Calculated properties

crystal; symmetry; system; theory; cell volume per atom [A^3/atom]; measured
orthorhombic SnSe; Pnma, No. 62; -1.6% biaxial strain parallel to (100); rev-vdW-DF2; 26.7; unstrained SnSe (Fm-3m): volume = 27.27 Å³/atom (diffraction)